PET-OMat-S (machine-learned potential) predicts that Ag2MgTi4Zn (R-3m, rhombohedral) has a volume of 17.5 A^3/atom.
r²SCAN gives YIn2Ga2As5 (Immm) a volume of 21.9 A^3/atom.
r2SCAN+rVV10 gives ordered GeSe0.25S0.75 (Pm, monoclinic) (Pm ordering, 33% unlike pairs) a volume of 24.3 A^3/atom.
GGA-PBEsol predicts that inverse spinel magnesium orthotitanate (Imma, orthorhombic) (+3% (010) biaxial strain) has a volume of 11.2 A^3/atom.
HSE06+D3 gives ClI3Ti (P63mc, hexagonal) (remark: doubtful: two programs disagree under rev-vdW-DF2) a volume of 44.9 A^3/atom.
HSE06+D3 predicts that SeTe (P1, triclinic) (uniaxially strained by -1% along [100]) has a volume of 31.3 A^3/atom.
r²SCAN gives IrPbRhSc3 (I4/mmm, tetragonal) a volume of 19.4 A^3/atom.
In the lab, Cu2ZnSnS4 (I-4) shows a volume of 20.02 Å³/atom (293 K, diffraction). GGA-PBEsol gives Cu2ZnSnS4 (CZTS) (Aem2, orthorhombic) a volume of 19.6 A^3/atom.
GGA-PBEsol predicts that AlBa2GaH2Sn2 (P3m1, trigonal) (uniaxially strained by +1.5% along [0001]) has a volume of 23.6 A^3/atom.
Experiment gives CaC2 (P-1) a volume of 16.32 Å³/atom (diffraction). WC predicts that CaC2 (calcium carbide) (P-1, triclinic) has a volume of 15.6 A^3/atom.
GGA-PBEsol predicts that PbS4SnZn2 (Pmmm, orthorhombic) has a volume of 20.4 A^3/atom.
SevenNet-l3i5 (machine-learned potential) gives In3IrNb3Pd (P-6, hexagonal) a volume of 18.8 A^3/atom.
MS-PBEl gives Pd5Pt (P-62m, hexagonal) a volume of 14.8 A^3/atom.
r²SCAN predicts that OY3 (P6322, hexagonal) has a volume of 23.4 A^3/atom.
GGA-PBEsol predicts that Cu2IrNi (I4/mmm, tetragonal) (-1.6% (100) biaxial strain) has a volume of 11.8 A^3/atom.
SCAN+rVV10 predicts that Zr2V2C3N (R-3m) has a volume of 10.8 A^3/atom.
HSE gives Nb5Pt (C2/m) a volume of 17.3 A^3/atom.
rMS-RPBEl predicts that Mn7Ru (Im-3m, cubic) (remark: doubtful: the cell isn't fully relaxed) has a volume of 11.5 A^3/atom.
Experimentally, unstrained VO2 (P42/mnm) has a volume of 9.77 Å³/atom (diffraction). r²SCAN gives rutile vanadium dioxide (uniaxially strained by -1.5% along [110]) a volume of 9.7 A^3/atom.
rVV10 predicts that NbS2H (R3m) has a volume of 15.5 A^3/atom.
GGA-PBEsol predicts that CuMnSc2Si4 (Amm2, orthorhombic) has a volume of 14.2 A^3/atom.
As measured, unstrained ReSTe (F-43m) has a volume of 21.19 Å³/atom (diffraction). GGA-PBEsol gives ReSTe (F-43m) (+1.5% uniaxial strain along [110]) a volume of 21.2 A^3/atom.
vdW-DF3-opt2 predicts that O4Sn3Zn (Amm2, orthorhombic) has a volume of 17.7 A^3/atom.
SevenNet-l3i5+D3(BJ) (machine-learned potential) predicts that Br2H2Hf2STe (Pm, monoclinic) has a volume of 18.7 A^3/atom.